## CdHg7Zn2Te10 in P1
GGA-PBEsol results
energy of formation: -0.2 eV/atom

## dhcp aluminium in P6<sub>3</sub>/mmc, +2% biaxial strain in the (0001) plane
r²SCAN+D3(BJ) results
density of states within about 0.4 eV of the Fermi level: 0.362 states/eV per atom

## Ti<sub>5</sub>C<sub>2</sub>N<sub>3</sub> in Immm
MACE-MPA-0 (machine-learned potential) results
lowest optical phonon at the zone centre (negative if imaginary): 151.1 cm⁻¹

## ZrTiN2 in P4/mmm, (110) surface, 4.4 Å film
GGA-PBE results
work function: 2.5 eV

## NbSnS<sub>4</sub>, 2D sheet
GGA-PBEsol results
density of states within about 0.4 eV of the Fermi level: 0.342 states/eV per atom
mean in-plane Young's modulus of the sheet: 65.54 N/m

## K<sub>5</sub>NaSb<sub>2</sub>O<sub>8</sub> in P2
MACE-MPA-0+D3(BJ) (machine-learned potential) results
volume: 16 Å³/atom

## ordered Al<sub>0.2</sub>Sc<sub>0.8</sub>N in I4/m
r²SCAN results
volume: 11 Å³/atom

## Hf2ZrS6, Sb substituting for S (next to 3 Hf) in a sheet, 1 in 18
PET-OMat-S (machine-learned potential) results
substitution energy: 3.1 eV

## Zn4Se3S in P-43m
HSE results
remark: doubtful: it includes the strain energy of another functional's geometry
energy of mixing from ZnSe and ZnS in the F-43m structure: 6.271 meV/atom

## KHg<sub>2</sub> in Imma, (110) surface, 4.3 Å slab
PET-MAD-S 1.6 (machine-learned potential) results
surface energy: 0.3 J/m2

## Ti<sub>4</sub>FeCo<sub>5</sub>Ga<sub>2</sub> in Amm2
r²SCAN results
remark: doubtful
net moment: 0.5 μB/atom

## Mg<sub>3</sub>ZnSeS<sub>3</sub> in Pm-3m
GGA-PBEsol results
density: 3.676 g/cm³
mean distance to the nearest neighbour: 2.606 Å
lattice constant a: 5.212 Å
mean distance from S to its 6 nearest neighbours: 2.606 Å
mean distance from Se to its 6 nearest neighbours: 2.606 Å

## TiVMnFe in P4mm, (110) surface, 4.1 Å slab
GGA-PBE results
remark: doubtful
work function: 4.4 eV

## LiRuGa<sub>2</sub> in Fm-3m, (110) surface, 10.7 Å slab
optB88-vdW results
work function: 4.4 eV

## GST-124 in R3m, Sn replacing Sb (Sn<sub>Sb</sub>) (site 2 of 2), 1 of 8 replaced
r²SCAN+rVV10 results
substitution energy: -0.4 eV

## L12 MnNi<sub>3</sub> in Pm-3m
GGA-PBE results
density of states within about 0.4 eV of the Fermi level: 1.036 states/eV per atom
spin polarisation near the Fermi level: -1.74 %
largest spin moment on one atom: 3.204 μB
observed: ordered moment 3.18 μB (powder, for Mn, ordered, W = 0.905, neutron diffraction)

## BeGeAs2 in I-42d
r²SCAN results
shear modulus (Hill average): 58.15 GPa
Young's modulus (Hill average): 139.7 GPa
elastic constant C11: 134.9 GPa
elastic constant C12: 50.25 GPa
elastic constant C13: 48.43 GPa
elastic constant C33: 138.1 GPa

## NbMo<sub>3</sub>S<sub>8</sub> in Pmm2, neutral vacancy on the S sublattice (V<sub>S</sub>) (site 2 of 4), 24 atoms per supercell, pure elements as reference
GGA-PBE results
remark: doubtful: it includes the strain energy of another functional's geometry
defect formation energy: 3.0 eV

## La<sub>2</sub>GaAlO<sub>6</sub> in I4/m
LDA results
mean electron mass: 0.60 m_e

## chalcopyrite silver gallium disulfide in I-42d
rSCAN results
remark: doubtful: it includes the strain energy of another functional's geometry
energy of formation: -0.6 eV/atom
observed: formation enthalpy -302.8 kJ/mol (298 K, EMF)

## zinc telluride
HSE06@PBE results
calculated widest gap near the Fermi level: 1.895 eV
calculated gap between filled and empty levels: 1.895 eV
observed: band gap 2.28 eV (298 K)

## ordered W<sub>0.5</sub>Mo<sub>0.5</sub>Se<sub>2</sub> in Pmmn, 2D sheet, 1L nanosheet
LDA results
calculated smallest direct gap: 1.528 eV
observed: bulk W0.5Mo0.5Se2 (alloy, P63/mmc): smallest direct gap 1.56 eV (optical absorption at room temperature)

## InCu7O4 in P2/m, neutral Cu vacancy (site 2 of 4), 24-atom cell, from the pure elements
MACE-MPA-0 (machine-learned potential) results
defect formation energy: -0.3 eV

## CoNiSi in Pmn2<sub>1</sub>
GGA-PBE results
energy of formation: -0.5 eV/atom

## Ca<sub>3</sub>ZnCu<sub>2</sub>O<sub>6</sub> in P2/m, N replacing O (N<sub>O</sub>) (site 3 of 4), doped with 16.7% nitrogen
GGA-PBE results
lattice constant a: 5.623 Å
lattice constant b: 3.504 Å
lattice constant c: 8.157 Å
mean distance from the doped site to its 2 nearest neighbours: 1.752 Å
change in volume per atom: 9.569 %

## w-BN in P63mc, (11-20) surface, 3.8 Å film
GGA-PBE results
electron affinity: 4.0 eV
observed: BN (cubic, F-43m): electron affinity -0.3 eV

## Ge3As4 in I-43d, Al substituting for Ge, 1 in 12
r²SCAN results
mean distance from the doped site to its 4 nearest neighbours: 2.488 Å
change in volume per atom: -0.080 %

## ordered Ge<sub>0.25</sub>Si<sub>0.75</sub>O<sub>2</sub> in Cmmm, (010) surface, 9.1 Å slab
PBEsol+D3(BJ) results
calculated band gap: 1.9 eV

## CoFe, (010)-oriented film, ~8 Å thick ({110} of the parent cubic lattice), outermost Fe replaced by Al
GGA-PBE results
density of states within about 0.2 eV of the Fermi level: 0.903 states/eV per atom
spin polarisation near the Fermi level: -48.25 %
largest spin moment on one atom: 2.412 μB

## Li4Sr in P63/mmc
GGA-PBE results
lattice constant a: 10.57 Å
lattice constant c: 8.511 Å

## ordered Ge<sub>1.5</sub>Si<sub>1.5</sub>N<sub>4</sub> in Cc, vanadium replacing Ge (site 2 of 3), 1 of 6 replaced
GGA-PBEsol results
lattice constant a: 8.037 Å
lattice constant b: 13.81 Å
lattice constant c: 5.804 Å
mean distance from the doped site to its 4 nearest neighbours: 1.855 Å
change in volume per atom: 0.548 %

## rutile magnesium difluoride
HSE06@PBE results
calculated smallest direct gap: 9.457 eV
observed: band gap 12.0 eV